Calculated properties

ThSi2-type YSi2, -1.5% uniaxial strain along [100] by r²SCAN => volume 19.2 Å³ per atom [measured: unstrained YSi2 (P6/mmm): volume = 17.71 Å³/atom (diffraction)]
SrMgAsO4F (space group #15) by r2SCAN+D3(BJ)-ATM => mean electron mass 0.47 electron masses